Computed values

Within GGA-PBE, Mg4AuBi2Sb3 in Pm (-1.2% uniaxial strain along [100]) is found to have a calculated E_gap of 0.00 eV.
Within r²SCAN, Zr6AlSb in P-6m2 (at 7.5 gigapascals) is found to have a calculated E_gap of 0.00 eV.
ordered MgS0.5Se0.5 in P3m1 was studied in WC, where its calculated E_gap equals 2.65 eV.
CoZrP2 in P4/nmm (+2% uniaxial strain along [001]) was studied in GGA-PBE, where its calculated E_gap equals 0.00 eV.
Mg3Zn3SSe5 in Cm (+2.25% (001) biaxial strain) was studied in rSCAN, where its calculated E_gap equals 1.99 eV.
ScAlO3 in R3 was studied in r²SCAN, where its calculated E_gap equals 5.11 eV.
CsSnClI2 in Pmmm was studied in LDA, where its calculated E_gap equals 1.62 eV.
Within HSE06@PBE, Mg2AsBr in R3m (at 6 gigapascals) is found to have a calculated E_gap of 1.04 eV.
Within mBJ, LaLuSi2O7 in C2 is found to have a calculated E_gap of 5.03 eV.
FeAsS in P21/c (+6.75% shear strain between [100] and [010]) was studied in GW (G0W0@PBE), where its calculated E_gap equals 0.92 eV. In experiments on unstrained FeAsS (P21/c), the band gap is 0.78 eV.
Within LDA, Sr2ZrSnO6 in P4/mcc is found to have a calculated E_gap of 3.33 eV.
WMoSTe3 in P3m1 (uniaxial strain ∥ [1-100]: -2.4%) was studied in B3PW91, where its calculated E_gap equals 1.13 eV.
SrAl2ZrO6 in P4/mmm was studied in WC, where its calculated E_gap equals 1.74 eV.
ZrPt2NiGe4 in Pm was studied in GGA-PBEsol, where its calculated E_gap equals 0.00 eV.
Within HSE, zinc-blende ZnS in F-43m (+1% (111) biaxial strain) is found to have a calculated E_gap of 2.81 eV. Experimentally, unstrained ZnS (β, F-43m) has a band gap of 3.54 eV (300 K).
Within HSE06@PBE, Zn2Sn2P3As in C2 (+1% (010) biaxial strain) is found to have a calculated E_gap of 1.29 eV.
LiZn in Pm-3m was studied in GGA-PBEsol, where its calculated E_gap equals 0.00 eV.
Within revPBE+SOC, ZrTiPb2 in Pmma (+3% uniaxial strain along [100], other dimensions held) is found to have a calculated E_gap of 0.00 eV.
Within AM05, Cr2MoO9 in P4/mmm (at 2.5 gigapascals) is found to have a calculated E_gap of 0.00 eV.
Within LDA, Hg8SSe4Te3 in P3m1 (at the lattice parameters of Cd8SSe4Te3) is found to have a calculated E_gap of 0.00 eV.
Within HSE03, Sc4YAlN6 in C2 is found to have a calculated E_gap of 1.13 eV.
WMoS2Se2 in P3m1 (at 2 gigapascals) was studied in GGA-PBE, where its calculated E_gap equals 0.61 eV. Experimentally, WMoS2Se2 (alloy, P63/mmc) has an optical gap of 1.74 eV (nanostructure, UV-Vis absorbance).
ScBi2FeO6 in R3 was studied in PBE0, where its calculated E_gap equals 4.08 eV.
MnZnPI in P3m1 was studied in GGA-PBE (remark: not the ground state), where its calculated E_gap equals 0.00 eV.
Within GGA-PBE, RuNiSi2 in P21 (uniaxial strain ∥ [001]: -1.6%) is found to have a calculated E_gap of 0.00 eV.
Within HSE06@PBE, Mg6SeTe5 in Cmmm (+0.8% biaxial strain in the (001) plane) is found to have a calculated E_gap of 1.17 eV.
ordered GaP0.5As0.5 in P3m1 (at the lattice parameters of In2PAs) was studied in HSE06+D3(BJ), where its calculated E_gap equals 0.17 eV. As measured, unstrained GaP0.5As0.5 (alloy, F-43m) has a band gap of 2.0 eV (300 K).
Within rSCAN, LaYO3 in P3m1 (at 5 gigapascals) is found to have a calculated E_gap of 4.54 eV.
CaMg14Nb in P-6m2 (+1.6% biaxial strain in the (0001) plane, other dimensions held) was studied in WC, where its calculated E_gap equals 0.00 eV.
RbCuMnS2 in I-4m2 (-4.5% biaxial strain in the (001) plane, other dimensions held) was studied in GGA-PBEsol (remark: doubtful: the gap is so narrow that the bands may be crossed or inverted), where its calculated E_gap equals 0.14 eV.
Within AM05, AuCu5Sn6 in P-3m1 (uniaxial strain ∥ [0001]: -0.75%) is found to have a calculated E_gap of 0.00 eV.
Within HSE06@PBE, ordered Ga0.5Al0.5Sb in R3m (at 0.5 gigapascals) is found to have a calculated E_gap of 0.72 eV.